Calculated properties

[r2SCAN+D3] alpha-CsCl (Pm-3m): lattice constant a = 4.107 Å [measured: a = 4.12 Å (CsCl type, from d-spacing of (100), powder X-ray diffraction)]
[HSE06+D3] EuGeLi2S4 (I-42m, No. 121): lattice constant a = 6.432 Å, lattice constant c = 7.545 Å [measured: a = 6.545, c = 7.696 Å]
[rVV10] chalcopyrite CuGaSe2: lattice constant a = 5.714 Å, lattice constant c = 11.343 Å [measured: a = 5.613, c = 11.022 Å (chalcopyrite, powder XRD)]
[optB88-vdW] cubic Laves phase PrPt2: lattice constant a = 7.837 Å [measured: a = 7.711 Å (MgCu2 type)]
[HSEsol] xenotime ErO4P: lattice constant a = 6.791 Å, lattice constant c = 5.925 Å [measured: a = 6.863, c = 6.007 Å (zircon)]
[r²SCAN] MgCu2 (Fd-3m): lattice constant a = 6.975 Å [measured: a = 7.05 Å (cubic Laves, MgCu2 type)]
[PBEsol] Cl4Zr (P2/c, No. 13): lattice constant a = 6.603 Å, lattice constant b = 7.776 Å, lattice constant c = 6.211 Å, cell angle β = 106.73 degrees [measured: a = 6.361, b = 7.407, c = 6.256 Å (X-ray diffraction, on the paper's own axes)]
[r2SCANh] AlB2-type B2V: lattice constant a = 2.980 Å, lattice constant c = 2.991 Å [measured: a = 2.998, c = 3.055 Å (C32 (AlB2 type))]
[HSE06] α-MoO3 (Pnma) (remark: it relaxed far from the starting structure): lattice constant a = 16.368 Å, lattice constant b = 3.652 Å, lattice constant c = 3.908 Å [measured: a = 13.855, b = 3.699, c = 3.962 Å (diffraction, on the paper's own axes)]
[LDA] EuK2Se5Si (P2_1/c, No. 14): lattice constant a = 11.409 Å, lattice constant b = 9.590 Å, lattice constant c = 8.573 Å, cell angle β = 90.14 degrees
[revPBE+D3] B2Bi4O9 (P2_1/c, No. 14): lattice constant a = 11.232 Å, lattice constant b = 6.552 Å, lattice constant c = 11.157 Å, cell angle β = 90.26 degrees
[PBE] cubic SrTiO3 (Pm-3m): lattice constant a = 3.936 Å [measured: a = 3.91 Å (cubic perovskite)]
[BLYP] chalcopyrite AgInS2 (I-42d, No. 122): lattice constant a = 6.064 Å, lattice constant c = 11.730 Å [measured: a = 5.828, c = 11.19 Å (chalcopyrite, 298 K, low-temperature form)]
[PBEsol] Br6TeTl2 (P4/mnc, No. 128): lattice constant a = 7.232 Å, lattice constant c = 11.004 Å [measured: a = 7.468, c = 10.682 Å (diffraction)]
[AM05] CrB-type NiPr: lattice constant a = 3.802 Å, lattice constant b = 10.546 Å, lattice constant c = 4.262 Å [measured: a = 3.831, b = 10.543, c = 4.369 Å (diffraction, on the paper's own axes)]
[r2SCAN+D4] L12 Al3Sc (Pm-3m, No. 221): lattice constant a = 4.072 Å [measured: a = 4.1 Å (Cu3Au type)]
[r2SCAN+D3] Li2MoO6Te (P2_1/c, No. 14): lattice constant a = 5.353 Å, lattice constant b = 12.924 Å, lattice constant c = 8.387 Å, cell angle β = 124.58 degrees
[LAK] I3PbTl (Cmcm, No. 63): lattice constant a = 4.765 Å, lattice constant b = 15.530 Å, lattice constant c = 12.139 Å [measured: a = 4.625, b = 14.885, c = 11.857 Å (diffraction, on the paper's own axes)]
[rVV10] Magnéli phase O7Ti4: lattice constant a = 5.638 Å, lattice constant b = 6.963 Å, lattice constant c = 7.176 Å, cell angle α = 64.33 degrees, cell angle β = 71.40 degrees, cell angle γ = 75.34 degrees [measured: a = 5.593 Å (X-ray diffraction, on the paper's own axes)]
[PBEsol] AlGeNd (I4_1md, No. 109): lattice constant a = 4.211 Å, lattice constant c = 14.654 Å [measured: a = 4.224, c = 14.624 Å (tetragonal LaPtSi type, 4.8 K, single crystal neutron diffraction)]
[PBE] Cl3Sc (R-3, No. 148): lattice constant a = 6.488 Å, lattice constant c = 20.394 Å [measured: a = 6.38, c = 17.78 Å (α-TiCl3 type, X-ray diffraction)]
[HSE06] BaFeF4 (Cmc21): lattice constant a = 4.269 Å, lattice constant b = 15.071 Å, lattice constant c = 5.802 Å [measured: a = 4.24 Å (on the paper's own axes)]
[vdW-DF-cx] pyrite-type NiSe2 (Pa-3, No. 205): lattice constant a = 5.861 Å [measured: a = 5.96 Å (powder)]
[PBEsol] minium (O4Pb3): lattice constant a = 8.835 Å, lattice constant c = 6.670 Å [measured: a = 8.8, c = 6.56 Å (minium)]